As measured, Pd (Fm-3m) has a volume of 14.75 Å³/atom (diffraction). We ran vdW-DF on Pd (Fm3̄m, #225) and found that its average volume per atom is 16.3 Å^3/atom. Measurements on unstrained C (Fd-3m) find a volume of 5.67 Å³/atom (diffraction). We ran PET-OMat-S+D3(BJ) (machine-learned potential) on diamond (C) (+0.75% biaxial strain in the (111) plane) and found that its average volume per atom is 5.7 Å^3/atom. When Sn₂HfO₆ (P3̄m1, #164) is calculated with MACE-MPA-0 (machine-learned potential), the average volume per atom is 11.0 Å^3/atom. When Se (P3221) is measured, the density is 4.82 g/cm³ (grey, 293 K) and a = 4.366, c = 4.959 Å (hexagonal, 298 K). When trigonal Se is calculated with PBE+D3(BJ), the ρ_calc is 5.373 g/cm^3, the ⟨d_NN⟩ is 2.444 Å, the cell length a is 4.059 Å, the lattice constant c is 5.131 Å and the d_min(Se–any atom) is 2.444 Å.